First-principles data

first-order quasi-harmonic phonons in HSE06 (with r2SCAN's k-mesh correction) predicts that hafnium zirconium carbide (HfZr₄C₄) (I4/m, No. 87) has a quasi-harmonic atomic volume at 300 K (HSE06) of 14.42 Å³ per atom and a HSE06 share of the thermal expansion from γ > 0 modes offset by γ < 0 modes at 300 K of 0.00 %.

first-order quasi-harmonic phonons in HSE06 (with r2SCAN's k-mesh correction) gives antifluorite Mg₂Si a quasi-harmonic atomic volume at 300 K (HSE06) of 21.54 Å³ per atom and a HSE06 share of the thermal expansion from γ > 0 modes offset by γ < 0 modes at 300 K of 0.00 %. In experiments on it, the volume is 21.22 Å³/atom (diffraction).

first-order quasi-harmonic phonons in HSE06 (with r2SCAN's k-mesh correction) predicts that barium chromium nitride (Ba₃CrN₃) (P6₃/m, No. 176) has a quasi-harmonic atomic volume at 300 K (HSE06) of 23.90 Å³ per atom and a HSE06 share of the thermal expansion from γ > 0 modes offset by γ < 0 modes at 300 K of 4 %.

first-order quasi-harmonic phonons in HSE06 (with r2SCAN's k-mesh correction) gives CaLa2TiO6 (P21/c) a quasi-harmonic atomic volume at 300 K (HSE06) of 13.67 Å³ per atom and a HSE06 share of the thermal expansion from γ > 0 modes offset by γ < 0 modes at 300 K of 0.00 %.

first-order quasi-harmonic phonons in HSE06 (with r2SCAN's k-mesh correction) gives La6WO12 (R-3) a quasi-harmonic atomic volume at 300 K (HSE06) of 16.10 Å³ per atom and a HSE06 share of the thermal expansion from γ > 0 modes offset by γ < 0 modes at 300 K of 0.00 %.

first-order quasi-harmonic phonons in HSE06 (with r2SCAN's k-mesh correction) predicts that Cr3Si-type Nb₃Rh has a quasi-harmonic atomic volume at 300 K (HSE06) of 16.93 Å³ per atom and a HSE06 share of the thermal expansion from γ > 0 modes offset by γ < 0 modes at 300 K of 0.00 %. In the lab, Nb3Rh (Pm-3n) shows a volume of 16.73 Å³/atom (diffraction).

first-order quasi-harmonic phonons in HSE06 (with r2SCAN's k-mesh correction) gives calcium hafnium oxide (Ca₆HfO₈) (Fm3̄m, No. 225) a quasi-harmonic atomic volume at 300 K (HSE06) of 14.67 Å³ per atom and a HSE06 share of the thermal expansion from γ > 0 modes offset by γ < 0 modes at 300 K of 0.00 %.

first-order quasi-harmonic phonons in HSE06 (with r2SCAN's k-mesh correction) gives yttrium cadmium nitride (Y₂CdN) (Cmcm, No. 63) a quasi-harmonic atomic volume at 300 K (HSE06) of 20.45 Å³ per atom and a HSE06 share of the thermal expansion from γ > 0 modes offset by γ < 0 modes at 300 K of 0.00 %.

first-order quasi-harmonic phonons in HSE06 (with r2SCAN's k-mesh correction) predicts that MnP-type NiSi (Pnma) has a quasi-harmonic atomic volume at 300 K (HSE06) of 11.93 Å³ per atom and a HSE06 share of the thermal expansion from γ > 0 modes offset by γ < 0 modes at 300 K of 0.00 %. Experiment gives NiSi (Pnma) a volume of 12.15 Å³/atom (diffraction).

first-order quasi-harmonic phonons in HSE06 (with r2SCAN's k-mesh correction) predicts that cubic ScN has a quasi-harmonic atomic volume at 300 K (HSE06) of 11.43 Å³ per atom and a HSE06 share of the thermal expansion from γ > 0 modes offset by γ < 0 modes at 300 K of 0.00 %. In the lab, it shows a volume of 10.94 Å³/atom (diffraction).

first-order quasi-harmonic phonons in HSE06 (with r2SCAN's k-mesh correction) gives nickel silicide (NiSi₂) (Fm3̄m, No. 225) a quasi-harmonic atomic volume at 300 K (HSE06) of 13.08 Å³ per atom and a HSE06 share of the thermal expansion from γ > 0 modes offset by γ < 0 modes at 300 K of 0.00 %. Measurements on it find a volume of 13.17 Å³/atom (diffraction).

first-order quasi-harmonic phonons in HSE06 (with r2SCAN's k-mesh correction) gives Mg₂GaPN₄ (Pmn2₁, No. 31) a quasi-harmonic atomic volume at 300 K (HSE06) of 11.06 Å³ per atom and a HSE06 share of the thermal expansion from γ > 0 modes offset by γ < 0 modes at 300 K of 0.00 %.

first-order quasi-harmonic phonons in HSE06 (with r2SCAN's k-mesh correction) predicts that B3 MgTe has a quasi-harmonic atomic volume at 300 K (HSE06) of 34.04 Å³ per atom and a HSE06 share of the thermal expansion from γ > 0 modes offset by γ < 0 modes at 300 K of 40 %. When MgTe (P63mc) is measured, the volume is 33.00 Å³/atom (diffraction).

first-order quasi-harmonic phonons in HSE06 (with r2SCAN's k-mesh correction) predicts that lead gallium oxide (PbGa₂O₄) (Ama2, No. 40) has a quasi-harmonic atomic volume at 300 K (HSE06) of 15.52 Å³ per atom and a HSE06 share of the thermal expansion from γ > 0 modes offset by γ < 0 modes at 300 K of 5 %. Experiment gives it a volume of 15.07 Å³/atom (diffraction).

first-order quasi-harmonic phonons in HSE06 (with r2SCAN's k-mesh correction) gives lanthanum aluminum oxide (La₃AlO₆) (Cmc2₁, No. 36) a quasi-harmonic atomic volume at 300 K (HSE06) of 15.65 Å³ per atom and a HSE06 share of the thermal expansion from γ > 0 modes offset by γ < 0 modes at 300 K of 0.00 %.

first-order quasi-harmonic phonons in HSE06 (with r2SCAN's k-mesh correction) predicts that ordered In₀.₅Al₀.₅Sb (P4̄m2, No. 115) has a quasi-harmonic atomic volume at 300 K (HSE06) of 32.22 Å³ per atom and a HSE06 share of the thermal expansion from γ > 0 modes offset by γ < 0 modes at 300 K of 26 %.